Simulation summary

NiPtPd8Bi2 [C2/m] (at 4.5 GPa) was studied in r2SCAN, where its length of lattice vector a equals 9.264 Å, its unit cell dimension b equals 8.472 Å, its cell length c equals 4.871 Å, its mass density equals 13.46 g/cm3, its avg. NN distance rNN equals 2.762 Å and its distance from nickel to the closest atom in its first coordination shell equals 2.756 Å. SnAu2BaO2Se2 [C2, monoclinic] was studied in PBEsol, where its min. optical phonon freq. at Γ (imag. as negative) equals 22.37 cm^-1, its mean electronic dielectric constant ε∞ equals 5.832 and its long-wavelength index of refraction (isotropic average) equals 2.415. Cd2KCsSPo2 [Cm, monoclinic] (+3.6% biaxial strain in the (001) plane) was studied in r²SCANh, where its computed band gap equals 1.78 eV. MnAs2 [Pnnm, orthorhombic] was studied in SevenNet-0 (machine-learned potential) (remark: without LO-TO splitting), where its maximum zone-center phonon frequency (no LO-TO splitting) equals 281 cm^-1. Within LDA, Cd3SSeTe [P3m1, trigonal] is found to have a V/N of 27.6 Å^3/atom. Within HSE06, Ag2ZnGeTe4 [I-4] is found to have an electron effective mass of 0.09 m_e. Within r2SCAN, Al2Ni4TiSc [P4/mmm, tetragonal] (on the lattice of ScTiCu4Al2) is found to have a ρ(300 K) of 36.2 μΩ cm. PdMoTiHf [P4mm, tetragonal] was studied in r2SCAN (remark: without LO-TO splitting), where its maximum zone-center phonon frequency (no LO-TO splitting) equals 276 cm^-1. Ga2Na2O2SSe [Pm, monoclinic] (+2% biaxial strain in the (001) plane) was studied in r2SCAN, where its length of lattice vector a equals 5.760 Å, its unit cell dimension b equals 3.809 Å, its cell length c equals 7.125 Å, its mass density equals 3.489 g/cm3, its avg. NN distance rNN equals 2.107 Å and its distance from sodium to the closest atom in its first coordination shell equals 2.351 Å. Within HSE06, AlAg [I4_1/amd, tetragonal] (on the lattice of AgIn) is found to have an electronic density of states near the Fermi level (within about 0.2 eV) of 0.372 states/eV per atom. AgSrI5Br [P1, triclinic] was studied in PBEsol, where its mass density equals 4.672 g/cm3, its avg. NN distance rNN equals 2.808 Å, its length of lattice vector a equals 4.887 Å, its unit cell dimension b equals 8.053 Å, its cell length c equals 8.302 Å and its average Br nearest-neighbor distance equals 2.715 Å. Ti2ZrO6 [Cm, monoclinic] (at 2.5 GPa) was studied in DD-RSH-CAM, where its computed direct band gap equals 5.949 eV. Within HSE12+SOC, PdLaMgSi2 [I-4m2, tetragonal] is found to have a V/N of 19.2 Å^3/atom. Within r2SCAN, HT-TiPtGe [Pnma] is found to have a θD from elastic constants of 357.6 K. Within r²SCAN+D3(BJ)-ATM, AlKRbF5 [Pmmm, orthorhombic] (remark: without LO-TO splitting) is found to have a maximum zone-center phonon frequency (no LO-TO splitting) of 638 cm^-1. Within r²SCAN+rVV10, Pd2PtTeS4Se [P1] (remark: doubtful: it includes the strain energy of another functional's geometry) is found to have an E_form of -0.36 eV per atom. ordered Sr0.5Ba0.5Br [R-3m, rhombohedral] was studied in MACE-MPA-0 (machine-learned potential) (remark: doubtful: it relaxed to a cell whose proportions differ from the given one's by over 8%; without LO-TO splitting), where its maximum zone-center phonon frequency (no LO-TO splitting) equals 96 cm^-1. Within r2SCAN, Li5PSe [P4/mmm] is found to have a computed band gap of 1.73 eV. Within PBEsol, ordered Mg0.125Zn0.875O [P3m1, trigonal] (+1.5% biaxial strain in the (0001) plane) is found to have a V/N of 12.0 Å^3/atom. Ag2GeS3 [Cc] (+0.5% biaxial strain in the (010) plane) was studied in PBEsol, where its V/N equals 21.6 Å^3/atom. As measured, unstrained Ag2GeS3 (Cmc21) has a volume of 22.06 Å³/atom (diffraction). ordered Ge1.5Si1.5C [R3m, rhombohedral] was studied in r2SCAN, where its electronic density of states near the Fermi level (within about 0.2 eV) equals 0.119 states/eV per atom. ordered Cd0.5Hg0.5S [R3m, rhombohedral] was studied in PBEsol (remark: doubtful), where its mean phonon thermal conductivity κph at a temperature of 300 K equals 2.467 W/(m·K), its c-axis lattice thermal conductivity at room temperature equals 2.089 W/(m·K) and its isotropic average of the lattice thermal conductivity tensor at room temperature in the absence of isotopic disorder equals 2.498 W/(m·K). Within WC, Au3Pt2Ba [Cmmm, orthorhombic] is found to have a V/N of 20.7 Å^3/atom. Within r2SCAN, cubic Hf3N4 is found to have a static relative permittivity of 40.9. Measurements on Hf3N4 (amorphous) find a static permittivity of 30 (film, grown by atomic layer deposition).